## CrFe4Pt (space group F-43m)
r²SCAN results
remark: without LO-TO splitting
highest Γ-point phonon frequency: 420 cm⁻¹

## orthorhombic ordered Ta0.5Nb1.5Sn (space group Amm2, orthorhombic)
r²SCAN results
remark: without LO-TO splitting
highest Γ-point phonon frequency: 217 cm⁻¹

## β-OPb, (100)-plane biaxial strain: +1%, cell clamped out of plane
LDA results
remark: without LO-TO splitting
highest Γ-point phonon frequency: 427 cm⁻¹

## monoclinic Cu2Te (space group C2/m, monoclinic)
rVV10 results
remark: without LO-TO splitting
highest Γ-point phonon frequency: 209 cm⁻¹

## rhombohedral CoIr3Sb4Te4 (space group R3, rhombohedral)
PBEsol results
remark: without LO-TO splitting
highest Γ-point phonon frequency: 238 cm⁻¹

## hexagonal Al2O3 (space group P6_3/mmc, hexagonal)
HSE06 results
remark: without LO-TO splitting
highest Γ-point phonon frequency: 856 cm⁻¹
experimental value: Al2O3 (corundum, R-3c): highest zone-centre phonon = 751 cm⁻¹ (ceramic, Raman backscattering)

## RbYSSe (space group R3m)
PET-OMAD-S+D3(BJ) (machine-learned potential) results
remark: without LO-TO splitting
highest Γ-point phonon frequency: 261 cm⁻¹

## rhombohedral ordered Sn0.6Si0.3Ge0.1 (space group R3m, rhombohedral), 3 GPa
PET-OMAD-S (machine-learned potential) results
remark: without LO-TO splitting
highest Γ-point phonon frequency: 372 cm⁻¹

## InAlBAs3 (space group Pmn21)
r²SCAN results
remark: without LO-TO splitting
highest Γ-point phonon frequency: 591 cm⁻¹

## tetragonal Ag2AuSc (space group P4mm, tetragonal)
PBEsol results
remark: without LO-TO splitting
highest Γ-point phonon frequency: 212 cm⁻¹

## orthorhombic Al3PtRu2 (space group Cmmm, orthorhombic), 1.5 GPa
r²SCAN results
remark: without LO-TO splitting
highest Γ-point phonon frequency: 357 cm⁻¹

## hexagonal O2RbSc (space group P6_3/mmc, hexagonal), under uniaxial strain of -1% in the [1-100] direction
r²SCAN results
remark: without LO-TO splitting
highest Γ-point phonon frequency: 605 cm⁻¹